First-principles data

We ran r2SCAN meta-GGA on FeB-type MnB and found that its J$_s$ is 1.46 T and its spin polarization P at the Fermi energy is -28 %. In the lab, MnB (Pnma) shows a saturation moment per atom of 0.96 μB (0 K).
We ran r2SCAN meta-GGA on ScTiCoNi (space group F$\bar{4}$3m) and found that its J$_s$ is 0.31 T and its spin polarization P at the Fermi energy is -17 %.
We ran r2SCAN meta-GGA on Ba(O$_2$)$_2$ (space group C2/c) and found that its J$_s$ is 0.32 T and its spin polarization P at the Fermi energy is -100 %.
When FeSb$_2$O$_6$ (space group P4$_2$/mnm) is calculated with r2SCAN meta-GGA, the J$_s$ is 0.47 T and the spin polarization P at the Fermi energy is -85 %.
When pyrochlore iridate Y$_2$Ir$_2$O$_7$ is calculated with r2SCAN meta-GGA, the J$_s$ is 0.18 T and the spin polarization P at the Fermi energy is -88 %.
We ran r2SCAN meta-GGA on hexagonal GdInO$_3$ and found that its J$_s$ is 0.38 T.
We ran r²SCAN+U on Rb2KCrF6 (space group I4/m) and found that its J$_s$ is 0.21 T.
When SFMO (space group Fm-3m, cubic) is calculated with r2SCAN meta-GGA, the J$_s$ is 0.38 T and the spin polarization P at the Fermi energy is -100 %. In experiments on Sr2FeMoO6 (I4/m), the saturation magnetisation is 0.25 T (298 K).
We ran r²SCAN+rVV10 on AgVP$_2$Se$_6$ (space group P1) and found that its J$_s$ is 0.099 T. Experiment gives AgVP2Se6 (C2) a saturation moment per atom of 0.15 μB (isothermal magnetization).
When Cu$_3$V$_4$S$_8$ (space group Cm) is calculated with r2SCAN meta-GGA, the J$_s$ is 0.32 T and the spin polarization P at the Fermi energy is 100 %.
We ran r2SCAN meta-GGA on BaIrO3 (space group C2/c) and found that its J$_s$ is 0.17 T and its spin polarization P at the Fermi energy is -76 %. As measured, BaIrO3 (9-layer polytype, C2/m) has a saturation moment per atom of 0.006 μB (5 K, magnetisation).
When Sr$_4$IrO$_6$ (space group R$\bar{3}$c) is calculated with r2SCAN meta-GGA, the J$_s$ is 0.072 T.